Simulation summary

wolframite indium tantalate by r2SCAN+D4 => volume 12 Å³ per atom [experiment: volume 11.98 Å³/atom (diffraction)]
hexagonal potassium nonahydridorhenate(VII) (space group P6̄2m, no. 189) by LDA => volume 11 Å³ per atom [experiment: volume 12.23 Å³/atom (diffraction)]
Y5Si3 (space group P63/mcm) by BLYP => volume 26 Å³ per atom
zero-dimensional perovskite tetracesium lead hexabromide (space group R3̄c, no. 167) by PBE => volume 46 Å³ per atom [experiment: volume 42.84 Å³/atom (diffraction)]
rock-salt hafnium mononitride (space group Fm3̄m, no. 225) by PET-OMATPES (a learned potential that was trained on r2SCAN), at its own relaxed structure and not DFT's => volume 11 Å³ per atom [experiment: volume 11.53 Å³/atom (diffraction)]
tetragonal lanthanum oxybromide (space group P4/nmm, no. 129) by vdW-DF3-opt2 => volume 21 Å³ per atom [experiment: volume 21.31 Å³/atom (diffraction)]
YCu2 (space group Imma) by vdW-DF-cx => volume 17 Å³ per atom [experiment: volume 18.07 Å³/atom (diffraction)]
D0a NbNi₃ by HSE06 => volume 12 Å³ per atom [experiment: volume 12.44 Å³/atom (diffraction)]
baddeleyite-type hafnium dioxide by r2SCAN => volume 11 Å³ per atom [experiment: volume 11.53 Å³/atom (diffraction)]
hexagonal Ti₂Ga (space group P6₃/mmc, no. 194) by r2SCAN => volume 16 Å³ per atom [experiment: volume 16.15 Å³/atom (diffraction)]
CaB6 (space group Pm-3m) by vdW-DF2 => volume 10 Å³ per atom [experiment: volume 10.21 Å³/atom (diffraction)]
LuRh₂ Laves phase by MACE-MPA-0 (a learned potential that was trained on PBE), at its own relaxed structure and not DFT's => volume 18 Å³ per atom [experiment: volume 16.99 Å³/atom (diffraction)]